First-principles data

## monoclinic GaSe (No. 12)
r2SCAN+D3(BJ) results
remark: without LO-TO splitting
highest phonon wavenumber at q = 0 (without LO–TO splitting): 313 cm⁻¹
experiment: GaSe (ε, P-6m2): highest zone-centre phonon = 308 cm⁻¹ (298 K, A1' mode, Raman)

## rhombohedral LiGeNO (No. 160)
B1WC results
calculated band-gap energy: 3.90 eV

## Cd2GeTe4 (I-4)
PBEsol results
V/N: 31.9 A^3/atom

## tetragonal V3S2 (No. 139)
HSE12s results
calculated band-gap energy: 0.00 eV

## CuAl2AsTe2 (I-4m2)
LDA+U results
average electron effective mass: 0.21 m_0

## orthorhombic Hf3CN2 (No. 71), with the lattice vectors of Ti3CN2
r²SCAN results
mean nearest-neighbour distance: 2.127 Å
average Hf-site bond length (6 nearest neighbors): 2.132 Å

## KSnO3 (P4mm)
r²SCAN results
a-axis length: 3.773 Å
c: 5.791 Å
density: 4.147 g/cm³
mean nearest-neighbour distance: 2.150 Å

## rhombohedral ordered CaMg1.5Zn0.5 (No. 166)
r²SCAN results
near-Fermi-level density of states (DOS, window half-width ≈ 0.2 eV): 0.611 states/eV per atom
unscreened plasma energy averaged over polarisation directions: 5.407 eV
in-plane Drude plasma frequency: 5.284 eV
intraband plasma frequency ωp (E ∥ c): 5.645 eV
product of resistivity and electron mean free path, averaged over directions: 12.07 10⁻¹⁶ Ω m²
ab-plane ρ × λ: 12.53 10⁻¹⁶ Ω m²

## InSe (F-43m)
HSE06+D3(BJ) results
calculated band-gap energy: 0.00 eV
experiment: InSe (phase not stated): band gap = 1.25 eV

## trigonal Ti6N (No. 162), biaxially strained by +1% in the (0001) plane
PET-OMat-S (machine-learned potential) results
remark: without LO-TO splitting
highest phonon wavenumber at q = 0 (without LO–TO splitting): 537 cm⁻¹

## orthorhombic SiS2 (No. 33), biaxially strained by +0.75% in the (001) plane
HISS results
remark: without LO-TO splitting
highest phonon wavenumber at q = 0 (without LO–TO splitting): 599 cm⁻¹
experiment: unstrained SiS2 (bulk chain structure of edge-sharing tetrahedra, Ibam): highest zone-centre phonon = 630 cm⁻¹ (Raman)

## monoclinic BaAuNaSe2 (No. 13)
PBEsol results
polycrystalline transverse sound velocity: 1.438 km s⁻¹
θD from elastic constants: 156.2 K

## trigonal Cd6S3Se2Te (No. 156)
PBEsol results
c44: 12.93 GPa
Poisson's ratio (Hill): 0.370
longitudinal wave speed cL in a polycrystal: 3.704 km s⁻¹
polycrystalline transverse sound velocity: 1.685 km s⁻¹
θD from elastic constants: 187.8 K

## monoclinic CoK2F2Br2 (No. 12), biaxially strained by +1% in the (001) plane
r2SCAN+rVV10 results
V/N: 22.1 A^3/atom

## tetragonal InZnBa2 (No. 123)
LAK results
V/N: 39.6 A^3/atom

## paramelaconite (Cu4O3)
PBEsol results
remark: doubtful
lowest q = 0 optical phonon frequency ν_opt (minus sign if imaginary): 55.33 cm⁻¹

## tetragonal Zn3AgRh2 (No. 123)
r²SCAN results
calculated band-gap energy: 0.00 eV

## AgSn2 (Fm-3m), +0.8% biaxial strain in the (111) plane
HSE06 results
remark: without LO-TO splitting
highest phonon wavenumber at q = 0 (without LO–TO splitting): 119 cm⁻¹

## orthorhombic Al2In3NP4 (No. 44)
rMS-RPBEl results
calculated minimum vertical band gap: 0.428 eV

## cubic BSbO4 (No. 216)
PBEsol results
remark: without LO-TO splitting
highest phonon wavenumber at q = 0 (without LO–TO splitting): 1119 cm⁻¹

## tetragonal ZnCuAgSiSe4 (No. 82), (100) in-plane biaxial strain of +1%, no out-of-plane cell relaxation
r²SCAN results
strain energy per atom: 1.966 meV/atom
avg. in-plane stress (+ = tension): 1.348 GPa

## tetragonal AgBS2 (No. 122)
PBEsol results
θD from elastic constants: 299.6 K

## MgZnNa2F6 (Fm-3m)
r²SCAN results
lowest q = 0 optical phonon frequency ν_opt (minus sign if imaginary): -135.2 cm⁻¹
average ε∞: 1.974
directionally averaged long-wavelength refractive index: 1.405
birefringence Δn (ne − no): 0.000

## orthorhombic GaAlBaSe4 (No. 40), uniaxially strained by +3% along [001], zero transverse strain
PBEsol results
static dielectric constant κ: 9.6